First-principles data

Calculations on TaFeAl (Imma) with r2SCAN yield a V$_{zz}$ at the Al nucleus of 1.44 ×10²¹ V/m², an asymmetry parameter of the electric field gradient at Al of 0.89, a modulus of the aluminum nuclear quadrupole coupling e²Qq/h of 5.11 MHz and a maximum aluminum nuclear quadrupole resonance (NQR) frequency of 1.38 MHz. Calculations on Sc$_8$CP$_3$S$_3$ (R$\bar{3}$m) with r2SCAN yield a V$_{zz}$ at the C nucleus of 0.12 ×10²¹ V/m², an asymmetry parameter of the electric field gradient at C of 0.00, a V$_{zz}$ at the P nucleus of 0.73 ×10²¹ V/m², an asymmetry parameter of the electric field gradient at P of 0.13, a V$_{zz}$ at the S nucleus of 0.79 ×10²¹ V/m² and an asymmetry parameter of the electric field gradient at S of 0.14. With r2SCAN, we obtain for TlV5Se8 (Cm) an average volume per atom of 21.3 A^3/atom. Experiment gives TlV5Se8 (C2/m) a volume of 19.62 Å³/atom (diffraction). Calculations on Pd$_2$ZrIn (P6$_3$/mmc) with r2SCAN yield a lightness in the CIE L*a*b* color space of 76, a CIELAB a* (+ red, − green) of -7, a yellowness (b*) of 2 and a C* (CIELAB color) of 8. Calculations on La$_2$PuO$_6$ (Immm) with r2SCAN yield an electron effective mass of 2.30 mₑ. With r2SCAN, we obtain for La$_2$YAl$_3$ (Cmmm) a ρ$_{calc}$ of 4.72 g/cm^3. Calculations on Hf$_2$Co$_2$In (Immm) with r2SCAN yield a log-log slope of magnetic moment versus volume of 3.07 and a K of 140 GPa. With r2SCAN, we obtain for ZrTi2 (Cmcm) a volume-normalized absorption cross section of a small nanosphere in water (400–700 nm) of 12 μm²/μm³ and a volume-normalized absorption cross section of a small nanosphere in water (700–1350 nm) of 3.9 μm²/μm³. With r²SCAN+rVV10, we obtain for Cs$_4$KH$_3$F$_2$ (Immm) an average volume per atom of 26.6 A^3/atom. With r2SCAN, we obtain for ZnTa2O6 (Imm2) an E$_{hull}$ of 47 meV atom⁻¹, a cohesive energy of the solid of 6.57 eV per atom, a ρ$_{calc}$ of 8.01 g/cm^3 and a ΔH$_f$ (incl. SOC) of -2.743 eV per atom. Calculations on Eu$_2$V$_2$O$_7$ (C2/m) with r2SCAN yield a nearest-neighbour bond length d(V–O) of 1.71 Å and a nearest-neighbour bond length d(Eu–O) of 2.40 Å. With HSE06, we obtain for Rb(H$_2$SO$_4$)(HSO$_4$) (P2$_1$/c) a theoretical min. direct gap of 7.75 eV and a theoretical band gap in the presence of spin-orbit coupling of 7.73 eV. Calculations on ZrSeCl (Pmmn) with r²SCAN+rVV10 yield a lightness in the CIE L*a*b* color space of 55, a CIELAB a* (+ red, − green) of 21, a yellowness (b*) of 4 and a C* (CIELAB color) of 21. Calculations on LiIn3Cl6 (Fm-3m) with r²SCAN+rVV10 yield a V$_{zz}$ at the Li nucleus of 0.00 ×10²¹ V/m², a V$_{zz}$ at the Cl nucleus of 10.6 ×10²¹ V/m², an asymmetry parameter of the electric field gradient at Cl of 0.00, a modulus of the chlorine nuclear quadrupole coupling e²Qq/h of 20.9 MHz and a maximum chlorine nuclear quadrupole resonance (NQR) frequency of 10.4 MHz. With r2SCAN, we obtain for RbYbHfF$_7$ (Cmcm) an absorptive part of the interband relative permittivity at 3 eV of 0.18 and an absorptive part of the interband relative permittivity at 5 eV of 0.22. Calculations on CaNi2Si (R-3m) with r2SCAN yield a partial DOS of Ca 3d states at E$_F$ per eV and Ca atom of 0.24, a partial DOS of Ni 3d states at E$_F$ per eV and Ni atom of 0.50 and a partial DOS of Si 3p states at E$_F$ per eV and Si atom of 0.42.